1. SnZrHfSe6, sheet, same cell size and shape as HfZrTiSe6: DFT (PBE) VBM depth below vacuum 5.5 eV
2. rhombohedral GaS (gallium(II) sulfide) (R-3m), (0001) biaxial strain, ε = +1.2%: PBE+D3(BJ) perpendicular strain ε_⊥ along the (0001) normal -0.689 %
3. Hf2GeTiO8 (C222), on the lattice of Hf2ZrTiO8: DFT (PBEsol) average nearest-neighbour interatomic distance 1.989 angstrom, average Ge-site bond length (6 nearest neighbors) 1.977 angstrom
4. trigonal Mg2SiO4 (magnesium orthosilicate) (P-3m1), uniaxially strained by +2% along [0001]: DFT (PBEsol) volume per atom 11 Å³/atom; vs experiment: unstrained Mg2SiO4 (Pnma): volume 10.37 Å³/atom (298 K, diffraction)
5. Hf3Zr3C2N2 (Pm), -0.8% biaxial strain in the (010) plane: PET-OMAD-S (machine-learned potential) volume per atom 14 Å³/atom
6. NbMoO5 (Amm2): DFT (PBEsol) a-axis lattice constant 3.795 angstrom, b 3.833 angstrom, unit cell dimension c 12.86 angstrom, density ρ 4.772 g/cc, average nearest-neighbour interatomic distance 1.896 angstrom, shortest bond length from Nb to its first coordination sphere 1.819 angstrom
7. Mg2ZnO3 (C2/m), +0.75% biaxial strain in the (001) plane: DFT (PBE) volume per atom 10 Å³/atom
8. hexagonal tungsten carbide (P-6m2): LAK ρ × λ parallel to the c axis 36.84 10⁻¹⁶ Ω m²